Simulation summary

Formula & Symmetry & System & Theory & Remark & Result & measured \\
\hline
TiCuGe & #189 & same cell size and shape as TiPdGe & HSE06 & - & computed band gap 0.0 eV & - \\
InB$_{2}$N$_{2}$P & #156 & - & vdW-DF3-opt2 & - & ΔH$_{f}$ 0.1 eV/atom & - \\
Tl2SnTe & I-42d & - & TPSS & doubtful: it includes the strain energy of another functional's geometry & ΔH$_{f}$ 0.1 eV/atom & - \\
Na$_{3}$TlI$_{4}$ & #65 & - & LDA & - & ε(0) 9 & - \\
BaZrO3 & I4/mcm & -1.5% biaxial strain in the (001) plane & rVV10 & - & atomic volume 15 Å^3/atom & unstrained BaZrO3 (Pm-3m): volume 14.73 Å³/atom (diffraction) \\
O8 S1 Se1 Te2 & Cm & biaxial ε_∥ = +2%, (010) plane & DD-r2SCANH & - & computed lowest direct band-gap energy E$_{dir}$ 5.378 eV & - \\
CsInH$_{4}$ & #216 & - & r²SCAN & - & ε(0) 6 & - \\
BCT-ZnO & - & - & PET-OMAD-S (machine-learned potential) & - & atomic volume 12 Å^3/atom & ZnO (P63mc): volume 11.90 Å³/atom (298 K, diffraction) \\
CuY$_{3}$N & #221 & - & PBEsol & - & computed band gap 0.0 eV & - \\
PtBaO3 & C2/m, monoclinic & - & r²SCAN & - & ρ 8.201 g/cm³; mean NN distance 2.173 Å; a 10.05 Å; b 5.668 Å; unit-cell edge length c 5.547 Å; β angle of the conventional unit cell 103.0 ° & - \\
AlB2-type CrB$_{2}$ & #191 & biaxially strained by +1.5% in the (11-20) plane & PBEsol & - & electronic density of states near the Fermi level (within about 0.2 eV) 0.856 states/eV per atom; mean Fermi velocity ⟨v$_{F}$⟩ 2.607 10⁵ m/s; spin polarization near E$_{F}$ 56.22 %; maximum site-projected spin moment 0.735 μB; total energy per atom referenced to zero strain 4.860 meV per atom; average in-plane normal stress (+ tensile, − compressive) 6.772 GPa & unstrained CrB2 (hexagonal C32 (AlB2-type), P6/mmm): ordered moment 0.5 μB (single crystal, for Cr, neutron scattering) \\
Ca3SnPb2Te6 & C2/m & - & HSE06 & - & average distance from Sn to its 6 nearest neighbors 3.185 Å; average distance from Pb to its 6 nearest neighbors 3.230 Å & - \\
ZnCdHgO$_{3}$ & #1 & - & r²SCAN & - & θ$_{D}$ from the mean sound velocity 196.6 K & - \\
fluorite CeO$_{2}$ & - & biaxially strained by -3% in the (110) plane & SevenNet-l3i5 (machine-learned potential) & - & total energy per atom referenced to zero strain 20.59 meV per atom; average in-plane normal stress (+ tensile, − compressive) -8.323 GPa & - \\
K2YO6I & Fm-3m & +3% biaxial strain in the (001) plane & HSE06 & - & atomic volume 15 Å^3/atom & - \\
Sr$_{6}$Mg$_{3}$ZnCu$_{2}$ & #65 & - & PET-MAD-S 1.6 (machine-learned potential) & - & atomic volume 32 Å^3/atom & - \\